DFT results

Ca<sub>5</sub>MnP<sub>4</sub> in Cm, no. 8, neutral v<sub>Ca</sub> (site 5 of 5), 30-atom cell / r2SCAN+rVV10 (remark: not the ground state) / total magnetization of the cell: 13 μB / largest on-site spin moment: 4.162 μB
Ta5Ga2C3 in R-3m, Si substituting for Ga, 1 in 8 / GGA-PBEsol / electronic DOS in a window of about ±0.4 eV centered on the Fermi energy: 0.288 states/eV per atom
Y<sub>4</sub>SbBi<sub>3</sub> in P2/c, no. 13 / GGA-PBEsol / compression modulus: 61 GPa
alpha-ThSi2-type LaGe<sub>2</sub> / GAM / electronic DOS in a window of about ±0.4 eV centered on the Fermi energy: 0.658 states/eV per atom
Ti<sub>10</sub>Sn<sub>7</sub> in P-31m, no. 162, (10-10) surface plane, 14.1 Å film / GGA-PBEsol / surface energy per unit area: 1.67 J/m^2
BaMn<sub>2</sub>As<sub>2</sub> in I4/mmm, no. 139, Sr<sub>Ba</sub>, 1 in 5 / GGA-PBEsol / energy of substitution: 0.27 eV
Pb<sub>2</sub>CdSnTe<sub>4</sub> in R3m, no. 160, neutral v<sub>Pb</sub> (site 1 of 2), 32-atom cell, from the pure elements / PET-MAD-S 1.6 (machine-learned potential) / E<sub>f</sub>: 1.18 eV
AgBi<sub>2</sub>Se<sub>3</sub>Cl in P2<sub>1</sub>/m, no. 11, S<sub>Cl</sub>, 1 in 4 / GGA-PBEsol / energy of substitution: 1.62 eV
HfGeO4 in P-421m, Si substituting for Ge, 1 in 4 / HSE / calculated widest gap in the density of states around E<sub>F</sub>: 4.582 eV / calculated ε(lowest unoccupied) − ε(highest occupied): 4.582 eV
Cd<sub>5</sub>SSe<sub>4</sub> in I-4, no. 82, neutral Cu<sub>i</sub>, 30-atom cell, from the pure elements / MACE-MPA-0 (machine-learned potential) / E<sub>f</sub>: 1.28 eV
Mg<sub>4</sub>La<sub>2</sub>AuAg in Amm2, no. 38, (110) surface plane, 4.0 Å film / HSE / calculated band gap: 0.00 eV
Cs2AgBiBr6 in I4/mmm, Te substituting for Br, 1 in 18 / LAK / calculated widest gap in the density of states around E<sub>F</sub>: 0.904 eV / calculated ε(lowest unoccupied) − ε(highest occupied): 0.000 eV [experiment: undoped Cs2AgBiBr6 (cubic double perovskite, Fm-3m): band gap 1.87 eV (300 K, optical absorption)]